Calculated properties

In the lab, ZnO (P63mc) shows a volume of 11.90 Å³/atom (293 K, diffraction). At the SevenNet-l3i5 (machine-learned potential) level, rock-salt ZnO in Fm-3m, No. 225 shows a volume of 10.2 Å³/atom.
In experiments on NiSi2 (Fm-3m), the volume is 13.17 Å³/atom (diffraction). At the SevenNet-0 (machine-learned potential) level, CaF2-type NiSi2 shows a volume of 13.4 Å³/atom.
As measured, unstrained Mg2SiO4 (Imma) has a volume of 9.61 Å³/atom (diffraction). At the GGA-PBEsol level, beta-Mg2SiO4 (+2.4% (001) biaxial strain) shows a volume of 10.0 Å³/atom.
According to SevenNet-0+D3(BJ) (machine-learned potential), Ba5Bi2OSe in P4/mmm, No. 123 has a volume of 38.0 Å³/atom.
At the r²SCAN level, Ti3Sn in Pm-3m (+1.2% biaxial strain in the (110) plane) shows a volume of 18.2 Å³/atom.
At the mBEEF level, Ca2LiZn3Al4 in P-4m2, No. 115 shows a volume of 19.8 Å³/atom.
According to HSE06+D3, H2GaCl5 in P1, No. 1 has a volume of 25.8 Å³/atom.
According to r²SCAN, CsLiLaRuO6 in F-43m, No. 216 has a volume of 15.6 Å³/atom.
When MnO2 (P42/mnm) is measured, the volume is 9.21 Å³/atom (diffraction). At the PET-OMat-S (machine-learned potential) level, β-MnO2 in P42/mnm shows a volume of 9.8 Å³/atom.
At the PET-OMat-S (machine-learned potential) level, CsNa2Sb in R-3m, No. 166 shows a volume of 40.5 Å³/atom.
According to r²SCAN, B5P2AsSb2 in R3m (R3m order with 12% unlike pairs) has a volume of 14.6 Å³/atom.
At the GGA-PBEsol level, Zr7C3N4 in R-3m, No. 166 (-1.5% uniaxial strain parallel to [11-20]) shows a volume of 12.1 Å³/atom.